First-principles data

| formula | symmetry | case | theory | remark | result | experimental value |
|---|---|---|---|---|---|---|
| ZrIrZnIn intermetallic | F4̄3m | +2% strain applied along the [110] axis | DFT (PBEsol) | - | density of states within about 0.2 eV of the Fermi level 0.208 states/eV per atom; mean Fermi velocity 2.541 10⁵ m/s; energy relative to the unstrained cell 0.790 meV/atom; uniaxial stress, positive in tension 1.050 GPa | - |
| ZrNbFe₂ intermetallic | P4/mmm | - | DFT-LDA | - | density of states within about 0.2 eV of the Fermi level 0.845 states/eV per atom; mean Fermi velocity 2.912 10⁵ m/s; spin polarisation near the Fermi level 57.75 %; largest spin moment on one atom 0.714 μB | - |
| hcp Ni | - | +3% shear deformation between [11̄00] and [112̄0] | LDA (VWN) | - | density of states within about 0.2 eV of the Fermi level 1.982 states/eV per atom; mean Fermi velocity 2.002 10⁵ m/s; spin polarisation near the Fermi level -82.21 %; largest spin moment on one atom 0.642 μB | unstrained Ni (Fm-3m): ordered moment = 0.62 μB (for Ni, neutron scattering) |
| Ag₃PdNi intermetallic | P2/m | - | HSE06 hybrid DFT | - | density of states within about 0.2 eV of the Fermi level 0.252 states/eV per atom; largest spin moment on one atom 1.037 μB | - |
| Rb2NaHgF6 | Fm-3m | on the lattice of Rb2NaZnF6 | r2SCAN meta-GGA | doubtful: the average over energy may be far from the value at the Fermi level itself, and can even change the other way | density of states within about 0.2 eV of the Fermi level 0.815 states/eV per atom | - |
| Sr₂FeAgO₆ (strontium iron silver oxide) | R3̄ | - | MS-PBEl | - | density of states within about 0.2 eV of the Fermi level 0.312 states/eV per atom; spin polarisation near the Fermi level -24.13 %; largest spin moment on one atom 2.612 μB | - |
| TaPd intermetallic | P4/nmm | +1.5% (001) biaxial strain | DFT-LDA | - | density of states within about 0.2 eV of the Fermi level 0.594 states/eV per atom; mean Fermi velocity 4.258 10⁵ m/s | - |
| MoAl | P4/nmm | - | DFT-LDA | - | density of states within about 0.2 eV of the Fermi level 0.498 states/eV per atom; mean Fermi velocity 4.510 10⁵ m/s | - |
| RhIr₂ intermetallic | I4/mmm | - | DFT-LDA | - | density of states within about 0.2 eV of the Fermi level 0.985 states/eV per atom; mean Fermi velocity 6.257 10⁵ m/s; Drude plasma energy (mean over directions) 9.626 eV; Drude plasma energy (in the basal plane) 9.876 eV; Drude plasma energy (along c) 9.106 eV; resistivity times mean free path, ρλ (mean over directions) 4.019 10⁻¹⁶ Ω m² | - |
| Hf₃MoC₄ (hafnium molybdenum carbide) | Pmmm | - | r2SCAN-L | - | density of states within about 0.2 eV of the Fermi level 0.372 states/eV per atom | - |
| VMoN | Imma | on the lattice of TiMoN | HSEsol | - | density of states within about 0.2 eV of the Fermi level 0.341 states/eV per atom | - |
| Na3Pd | I4/mmm | - | DFT (PBEsol) | - | density of states within about 0.2 eV of the Fermi level 0.353 states/eV per atom; mean Fermi velocity 6.585 10⁵ m/s | - |
| MgZr3 | Pm-3m | - | PBEsol+SOC | - | density of states within about 0.2 eV of the Fermi level 1.044 states/eV per atom | - |
| D019 Mg₃Y | P6₃/mmc | - | revTPSS | - | density of states within about 0.2 eV of the Fermi level 0.833 states/eV per atom | - |
| MnP-type NiSi | - | +0.75% strain applied along the [010] axis | r2SCAN meta-GGA | - | density of states within about 0.2 eV of the Fermi level 0.256 states/eV per atom; energy relative to the unstrained cell 0.294 meV/atom; uniaxial stress, positive in tension 1.158 GPa | - |
| Y3SbBi2 | P-3m1 | - | r2SCAN meta-GGA | - | density of states within about 0.2 eV of the Fermi level 0.116 states/eV per atom | - |